First-principles data

| Crystal | Space group | System | Theory | Remark | Maximum zone-center phonon frequency (no LO-TO splitting) [cm⁻¹] | experiment |
|---|---|---|---|---|---|---|
| Al3P2Sb | P3m1, trigonal | - | DFT-PBEsol | without LO-TO splitting | 432 | - |
| Ta3HfW2 | P4/mmm, tetragonal | - | hybrid DFT (HSE06) | without LO-TO splitting | 191 | - |
| Ta2PdSi2 | Immm, orthorhombic | - | DFT-PBEsol | without LO-TO splitting | 504 | - |
| ZnCAs2 | R-3m, rhombohedral | - | PET-MAD-S 1.6 (machine-learned potential) | without LO-TO splitting | 1163 | - |
| ordered Cd0.2Hg0.4Zn0.4Se | I-4m2, tetragonal | - | PET-OMAD-S (machine-learned potential) | without LO-TO splitting | 213 | - |
| YAlO3 | Pnma, orthorhombic | - | r2SCAN+D3(BJ) | without LO-TO splitting | 748 | - |
| Nb5Ag | P4/mmm, tetragonal | - | DFT-PBEsol | without LO-TO splitting | 229 | - |
| Zr2InAl | P4/mmm | +1% biaxial strain in the (100) plane, other dimensions held | HISS | without LO-TO splitting | 299 | - |
| YCo4Ga | F-43m, cubic | -1% uniaxial strain along [001] | PET-OMat-S (machine-learned potential) | without LO-TO splitting | 299 | - |
| ZnSe | P3m1 | on the lattice of ZnS | DFT-PBEsol | without LO-TO splitting | 294 | unstrained ZnSe (zinc blende, F-43m): highest zone-centre phonon = 205 cm⁻¹ (powder, 300 K, Raman scattering) |
| Zr2AgAs4 | P-4m2, tetragonal | - | DFT-PBEsol | without LO-TO splitting | 234 | - |
| Sc2AlN | P63/mmc, hexagonal | - | MACE-MPA-0 (machine-learned potential) | without LO-TO splitting | 447 | - |
| ordered MgIn1.5Ga0.5O4 | R-3m, rhombohedral | -3.6% biaxial strain in the (11-20) plane | DFT (r2SCAN) | without LO-TO splitting | 669 | - |
| Au2C | P63/mmc, hexagonal | - | hybrid DFT (HSE06) | without LO-TO splitting | 254 | - |
| ordered Cs0.5Na0.5YSe2 | P-6m2, hexagonal | - | PET-OMAD-S (machine-learned potential) | without LO-TO splitting | 232 | - |
| ordered GaSe0.5S0.5 | R3m, rhombohedral | - | HSE06+D3(BJ) | without LO-TO splitting | 359 | GaSe0.5S0.5 (alloy, layered hexagonal, P63/mmc): highest zone-centre phonon = 340 cm⁻¹ (Raman spectroscopy) |
| α-quartz GeO2 | - | - | rigid-ion Morse (force field) | without LO-TO splitting | 1041 | highest zone-centre phonon = 960 cm⁻¹ (Raman) |
| Ti2Si3C5 | P3m1, trigonal | - | MACE-MPA-0 (machine-learned potential) | without LO-TO splitting | 719 | - |
| CrSiTe3 | R-3, rhombohedral | +2.4% uniaxial strain along [1-100] | PET-OMat-S+D3(BJ) (machine-learned potential) | without LO-TO splitting | 499 | CrSiTe3 (R-3): highest zone-centre phonon = 518 cm⁻¹ (at a low temperature, by Raman spectroscopy, on a single crystal) |
| Mg4Al | Immm, orthorhombic | - | EAM (force field) | without LO-TO splitting | 268 | - |
| PbHg4Se2Te3 | R3m, rhombohedral | - | DFT-PBEsol | without LO-TO splitting | 155 | - |
| CuAuGaBO4 | I-4, tetragonal | - | MACE-MPA-0 (machine-learned potential) | without LO-TO splitting | 794 | - |
| ordered Ga0.5Al0.5Se0.5S0.5 | P3m1, trigonal | - | PBEsol+D3(BJ) | without LO-TO splitting | 439 | - |
| Ga2STe2 | Imm2, orthorhombic | at 4 GPa | DFT (r2SCAN) | without LO-TO splitting | 387 | - |